Sc10Ge3Sb3 in P-62m, (0001) surface / RPBE / RPBE molecular adsorption energy of N2: -2.68 eV
BaDyFe4O7 in P1, interstitial F / r2SCAN+U (remark: 4f moments left out) / binding energy of a single interstitial F atom: 3.80 eV / volume occupied by a single inserted F atom: 8.7 Å^3 / M_tot(host cell + one F atom) − M_tot(host cell): -1 μ_B
MgIr3 in #44 / r²SCAN / shear modulus: 137 GPa / elastic modulus (E): 351 GPa
YZrNi8B2 in #191, pH: 7 / a Pourbaix diagram (r2SCAN, with tabulated energies of ions and oxides) / energy above the Pourbaix hull at pH = 7 and E = 1.23 V: 4.03 eV atom⁻¹ / fraction of atoms, not counting oxygen and hydrogen, that pass into solution or the gas phase at pH 7 and a potential of 1.23 V: 92 % / Pilling–Bedworth ratio for the O-containing solids formed at pH 7 and 1.23 V: 0.2
Bi2Se3 in C2/m, (001) surface / the study of adsorption in HSE06+D4 (starting from r2SCAN+rVV10's structures) / E_ads of CO (HSE06+D4): -0.14 eV
NiIrSi in #216, (111) surface / the study of adsorption in HSE06+D4 (starting from r2SCAN's structures) / HSE06+D4 adsorption energy of hydrogen: -0.66 eV / E_ads of CO (HSE06+D4): -2.04 eV / ΔΔE_ads(H − CO) with the D4-corrected HSE06 hybrid functional: 1.38 eV
TiW3 in #225, aluminum dissolved at low concentration / r²SCAN / solution energy of Al: -0.58 eV / aluminum solution energy E_sol at saturation: 0.60 eV / change in supercell volume due to one Al atom: -0.1 Å^3
HfMoAl in #63, (010) surface / r²SCAN / E_vac − E_F: 4.30 eV
Mn2ZnN in Cmcm, (001) surface / RPBE / hydrogen adsorption energy calculated with the RPBE functional: -0.12 eV / OH adsorption energy (RPBE): -0.45 eV / energy of adsorption of H minus that of OH using the Hammer–Hansen–Nørskov revised PBE (RPBE) functional: 0.33 eV
gadolinium disilicate in #14 / HSE06 / theoretical smallest direct gap: 6.43 eV
Hf3Zn2Ga10Al in P4mm / r2SCAN+rVV10 / net spin moment: 0.00 Bohr magnetons per atom
Li2ZrN2 in P-3m1, neutral N vacancy, N-rich / r²SCAN / defect formation energy: 4.43 eV